Simulation summary

- IrRhPt₆ (#187), -2.4% biaxial strain in the (0001) plane: PBE density of states N(E) averaged over approximately E_F ± 0.2 eV 1.644 states/eV per atom
- ordered Hf₀.₅Zr₀.₅SeTe, two-dimensional crystal, +2% uniaxial strain along a shortest lattice vector: r²SCAN density of states N(E) averaged over approximately E_F ± 0.2 eV 0.084 states/eV per atom
- Ir₇Pt (#65): PBEsol+SOC density of states N(E) averaged over approximately E_F ± 0.2 eV 1.053 states/eV per atom
- TiMoSi4 (Amm2), +3% biaxial strain in the (001) plane: PBE density of states N(E) averaged over approximately E_F ± 0.2 eV 0.707 states/eV per atom, strain energy per atom 15.54 meV/atom, mean in-plane stress σ_∥ (positive = tensile) 5.510 GPa
- SnSb (#191): vdW-DF-cx density of states N(E) averaged over approximately E_F ± 0.2 eV 0.516 states/eV per atom, mean Fermi speed 13.50 10⁵ m/s
- Hg₂O (#224): rSCAN (remark: doubtful) density of states N(E) averaged over approximately E_F ± 0.2 eV 0.349 states/eV per atom
- B2 ScCu: LDA density of states N(E) averaged over approximately E_F ± 0.2 eV 0.664 states/eV per atom, mean Fermi speed 4.893 10⁵ m/s, G_Hill 43.92 GPa, Young's modulus E in the Hill approximation 116.0 GPa, stiffness matrix element C11 148.8 GPa, stiffness matrix element C12 86.88 GPa
- YBaCuCrO₅ (#99): PBEsol density of states N(E) averaged over approximately E_F ± 0.2 eV 0.303 states/eV per atom, spin polarisation near the Fermi level 79.02 %, maximum site-projected spin moment 2.473 Bohr magnetons
- NbW₃S₈, two-dimensional crystal: PBEsol density of states N(E) averaged over approximately E_F ± 0.2 eV 0.307 states/eV per atom
- CoPd (#156), +1% biaxial strain in the (11-20) plane: PBE density of states N(E) averaged over approximately E_F ± 0.2 eV 1.206 states/eV per atom, spin polarisation near the Fermi level -64.00 %, maximum site-projected spin moment 2.001 Bohr magnetons, strain energy per atom 2.151 meV/atom, mean in-plane stress σ_∥ (positive = tensile) 2.862 GPa [observed: unstrained CoPd (alloy, Fm-3m): ordered moment = 2 μB (for Co, neutron diffuse scattering)]
- Ti₂ScBiO₆ (#146): PBEsol density of states N(E) averaged over approximately E_F ± 0.2 eV 0.482 states/eV per atom
- TiWRh₂ (#123), +1.6% biaxial strain in the (001) plane, other dimensions held: PBEsol density of states N(E) averaged over approximately E_F ± 0.2 eV 0.900 states/eV per atom, mean Fermi speed 3.715 10⁵ m/s, mean in-plane stress σ_∥ (positive = tensile) 8.648 GPa
- PtNi₃GeSi₃ (#6), +1.6% biaxial strain in the (001) plane: r²SCAN density of states N(E) averaged over approximately E_F ± 0.2 eV 0.283 states/eV per atom
- Fe₅Pt₂Ni₃ (#123), +1% biaxial strain in the (001) plane, other dimensions held: PBEsol density of states N(E) averaged over approximately E_F ± 0.2 eV 0.757 states/eV per atom, spin polarisation near the Fermi level -51.69 %, maximum site-projected spin moment 2.773 Bohr magnetons, mean in-plane stress σ_∥ (positive = tensile) 4.623 GPa
- ordered Hf₀.₅Zr₀.₅N (#164), on the lattice of HfMoN2: SCAN density of states N(E) averaged over approximately E_F ± 0.2 eV 0.416 states/eV per atom, mean Fermi speed 4.675 10⁵ m/s
- Zn2TiMnO6 (P4/mmm), on the lattice of Cd2TiMnO6: PBE (remark: doubtful) density of states N(E) averaged over approximately E_F ± 0.2 eV 0.151 states/eV per atom, spin polarisation near the Fermi level 29.90 %
- HfMo₂Se₆ (#164): LDA (VWN) density of states N(E) averaged over approximately E_F ± 0.2 eV 0.386 states/eV per atom
- CoNi3SiGe3 (Pm): LDA density of states N(E) averaged over approximately E_F ± 0.2 eV 0.308 states/eV per atom
- ordered Ga₀.₇₅Al₀.₂₅ (#123): r²SCAN density of states N(E) averaged over approximately E_F ± 0.2 eV 0.359 states/eV per atom
- TiCl₂ (#164), at 0.5 GPa: PBE+D3(BJ) density of states N(E) averaged over approximately E_F ± 0.2 eV 0.653 states/eV per atom, spin polarisation near the Fermi level 12.35 %, maximum site-projected spin moment 0.103 Bohr magnetons
- MoRu (P-6m2), +2% uniaxial strain along [11-20], other dimensions held: r²SCAN density of states N(E) averaged over approximately E_F ± 0.2 eV 0.874 states/eV per atom, mean Fermi speed 5.038 10⁵ m/s
- TiNbGe₄ (#22): r²SCAN density of states N(E) averaged over approximately E_F ± 0.2 eV 0.326 states/eV per atom
- HfVCN (P3m1): rev-vdW-DF2 (remark: doubtful) density of states N(E) averaged over approximately E_F ± 0.2 eV 0.173 states/eV per atom
- LaCrGe3 (P63/mmc), -3% uniaxial strain along [11-20]: r²SCAN density of states N(E) averaged over approximately E_F ± 0.2 eV 0.392 states/eV per atom, spin polarisation near the Fermi level 33.55 %, maximum site-projected spin moment 2.356 Bohr magnetons [observed: unstrained LaCrGe3 (hexagonal BaNiO3-type, P63/mmc): ordered moment = 1.25 μB (for Cr)]
- CdPt₂ (#227): PBE (remark: doubtful) density of states N(E) averaged over approximately E_F ± 0.2 eV 0.769 states/eV per atom
- VWS₂Se₂ (#156): r2SCAN+rVV10 density of states N(E) averaged over approximately E_F ± 0.2 eV 0.126 states/eV per atom, spin polarisation near the Fermi level -53.73 %, maximum site-projected spin moment 1.010 Bohr magnetons
- ordered Hf₀.₅Ti₀.₅Ge₀.₅Si₁.₅ (#5), +0.5% uniaxial strain along [100]: PBEsol density of states N(E) averaged over approximately E_F ± 0.2 eV 0.344 states/eV per atom, strain energy per atom 0.336 meV/atom, uniaxial tensile stress (negative in compression) 1.313 GPa
- NbMoSe4 (P-6m2), +1.5% biaxial strain in the (0001) plane: PBEsol density of states N(E) averaged over approximately E_F ± 0.2 eV 0.481 states/eV per atom
- ThPd (#62), +1% biaxial strain in the (001) plane: PBEsol density of states N(E) averaged over approximately E_F ± 0.2 eV 0.856 states/eV per atom, strain energy per atom 1.132 meV/atom, mean in-plane stress σ_∥ (positive = tensile) 0.792 GPa
- GdB₆ (#221): LDA (remark: doubtful) density of states N(E) averaged over approximately E_F ± 0.2 eV 0.314 states/eV per atom, spin polarisation near the Fermi level -73.57 %
- ZrCuHg₂ (#216), +3% biaxial strain in the (001) plane, other dimensions held: PBE density of states N(E) averaged over approximately E_F ± 0.2 eV 0.469 states/eV per atom, mean Fermi speed 5.170 10⁵ m/s, strain energy per atom 19.83 meV/atom, mean in-plane stress σ_∥ (positive = tensile) 5.288 GPa
- La₂Au₂GeIn (#156), +2% uniaxial strain along [1-100]: PBEsol density of states N(E) averaged over approximately E_F ± 0.2 eV 0.711 states/eV per atom, strain energy per atom 1.615 meV/atom, uniaxial tensile stress (negative in compression) 1.054 GPa